## Zn5HgSe3Te3 [P3m1], under 1 GPa pressure
MACE-MPA-0 (machine-learned potential) results
mean atomic volume: 27.3 Å³ per atom

## AgAlO2 [I-42d]
rev-vdW-DF2 results
mean atomic volume: 12.8 Å³ per atom
expt.: AgAlO2 (P63/mmc): volume = 11.09 Å³/atom (diffraction)

## Rb2AsGeH [P21/m]
r2SCAN+rVV10 results
mean atomic volume: 27.8 Å³ per atom

## CuSn2Sb3 [Cc]
PET-OMat-S (machine-learned potential) results
mean atomic volume: 32.8 Å³ per atom

## CsRb3Pd2H8 [P-4], under 2 GPa pressure
GGA-PBEsol results
mean atomic volume: 18.9 Å³ per atom

## Mn4Pd4Pt5 [I4/m]
PET-OMat-S (machine-learned potential) results
mean atomic volume: 15.1 Å³ per atom

## Cr3Te2Se2 [C2/m]
HSE results
mean atomic volume: 23.2 Å³ per atom

## Ti3Co4Ag [R-3m]
GGA-PBEsol results
mean atomic volume: 12.6 Å³ per atom